First-principles data

Experiment gives NiAl3 (Pnma) a band gap of 0 eV (metallic, no gap). With HSE06, we obtain for nickel trialuminide (P63/mmc) a theoretical band-gap energy of 0.00 eV.

With HSE06, we obtain for KSeO4 (P-1) ([100] axis strained uniaxially by +1.5%) a theoretical direct gap Eg,dir of 5.702 eV, an E(ε) − E(0) of 0.125 meV per atom and a uniaxial tensile stress (negative in compression) of 0.241 GPa.

Measurements on Li3N (P6/mmm) find a band gap of 2.2 eV (300 K). Calculations on lithium nitride (Pm-3m) with mTASK yield a theoretical band-gap energy of 1.77 eV.

Calculations on Co7Ag (Fm-3m) with BEEF-vdW yield an average volume per atom of 12.0 A^3/atom.

In experiments on Sb2Se3 (Pnma), the electron mass is 2.2 m_e. With rev-vdW-DF2, we obtain for orthorhombic Sb2Se3 (Pnma) an average electron effective mass of 0.42 m_0.

Calculations on Pb3SnTeSSe2 (C2/m) with r²SCAN yield an average volume per atom of 29.5 A^3/atom.

Calculations on B19 TiPd (Pmma) (uniaxially strained by -3.6% along [100], zero transverse strain) with r²SCAN yield a theoretical band-gap energy of 0.00 eV.

With r²SCAN, we obtain for Li7TaO6 (R3) (+1.5% shear, axes [0001] and [11-20]) a threshold energy for strong absorption (10 per micrometer) of 5.268 eV, a reflectivity R(λ = 589 nm) of 9.474 %, an index of refraction at 589 nm of 1.889, an imaginary part of the refractive index at 589 nm of 0.000, an index of refraction at 193 nm of 1.814 and an imaginary part of the refractive index at 193 nm of 1.177.

Measurements on unstrained Cu2GeSe3 (Cc) find a band gap of 0.81 eV (300 K, optical absorption edge). Calculations on copper germanium selenide (Cc) ([100] axis strained uniaxially by -1%) with HSE06 yield a theoretical band-gap energy of 0.46 eV.

Calculations on V3Rh2 (C2/c) with r²SCAN+rVV10 yield an average volume per atom of 13.4 A^3/atom.

Calculations on Hf2SnS5Te (P3m1) (biaxially strained by +3% in the (0001) plane) with r²SCAN (remark: doubtful: the average over energy may be far from the value at the Fermi level itself, and can even change the other way) yield an electronic density of states near the Fermi level (within about 0.2 eV) of 0.068 states/eV per atom.

With r²SCAN, we obtain for SrPdO3 (P63/mmc) an average electron effective mass of 0.99 m_0.